Simulation summary

We ran r2SCAN+rVV10 on orthorhombic Tl₂TeSe₄ (Cmcm, No. 63) and found that its volume per atom is 29.1 A^3/atom.

We ran HSEsol on tetragonal K₂MgSiS₄ (I4̄, No. 82) and found that its magnetic moment per atom is 0.00 μB/atom.

When trigonal LiMg₃S₂Br₃ (P3m1, No. 156) is calculated with r2SCAN+rVV10, the computed difference between the minimum direct gap and the fundamental band gap of the freestanding monolayer is 0.00 eV, the monolayer ionization potential is 6.35 eV, the vacuum potential step across an isolated monolayer is 2.88 eV, the computed band gap increase from bulk to freestanding monolayer is -0.94 eV and the energy per unit area required to peel a layer from the bulk is 21.5 meV/Å².

We ran r2SCAN+rVV10 on tetragonal Nd₂GeS (P4/mmm, No. 123) (remark: 4f moments left out) and found that its magnetic moment per atom is 0.00 μB/atom.

We ran r²SCAN on orthorhombic MgFe₂SiN₄ (Pmn2₁, No. 31) and found that its magnetic moment per atom is 0.00 μB/atom.

We ran r2SCAN+rVV10 on monoclinic Rb₂ThBr₆ (P2₁/c, No. 14) and found that its volumetric mass density is 4.37 g cm⁻³, its energy above the convex hull of competing phases is -42 meV/atom and its crystal binding energy relative to isolated atoms is 3.90 eV per atom.

We ran r²SCAN on hexagonal TaCrGe (P6̄2m, No. 189) and found that its volumetric mass density is 11.11 g cm⁻³, its crystal binding energy relative to isolated atoms is 5.32 eV per atom and its density of states at the Fermi level is 0.59 per eV per atom.

We ran r2SCAN+rVV10 on rhombohedral La₂TeCl₂ (R3̄m, No. 166) and found that its volumetric mass density is 5.06 g cm⁻³, its crystal binding energy relative to isolated atoms is 4.91 eV per atom and its density of states at the Fermi level is 0.389 per eV per atom.

We ran PBE on CsICl2 (R-3m) and found that its volume per atom is 39.1 A^3/atom. As measured, it has a volume of 35.27 Å³/atom (diffraction).

When tetragonal Cr₂Al (I4/mmm, No. 139) is calculated with r²SCAN, the volumetric mass density is 5.42 g cm⁻³, the crystal binding energy relative to isolated atoms is 3.67 eV per atom and the density of states at the Fermi level is 0.09 per eV per atom. Experimentally, it has a density of 5.633 g/cm³ (X-ray).

We ran r²SCAN on orthorhombic BaNiAs₂ (Cmcm, No. 63) and found that its volume per atom is 26.8 A^3/atom.

We ran rev-vdW-DF2 on CdZnS2Cl (P-3m1) and found that its volumetric mass density is 4.10 g cm⁻³ and its energy above the convex hull of competing phases is 156 meV/atom.

When tetragonal CdFeF₄ (I4₁/amd, No. 141) is calculated with r2SCAN+U, the volumetric mass density is 4.63 g cm⁻³ and the energy above the convex hull of competing phases is 135 meV/atom.

When monoclinic TbMnWO₆ (P2₁, No. 4) is calculated with r2SCAN+U, the volume per atom is 12.2 A^3/atom.

We ran PBE on rhombohedral LaUO₄ (R3̄m, No. 166) and found that its volumetric mass density is 8.69 g cm⁻³, its energy above the convex hull of competing phases is -38 meV/atom, its crystal binding energy relative to isolated atoms is 7.25 eV per atom and its density of states at the Fermi level is 0.68 per eV per atom.

When tetragonal CeFe₂P₂ (I4/mmm, No. 139) is calculated with r²SCAN, the maximum on-site magnetic moment is 0.89 μB, the μ_0M_s is 0.05 T, the unsigned degree of spin polarisation at E_F is 10 % and the E(lowest non-FM order) − E(FM) is -1 meV per magnetic atom.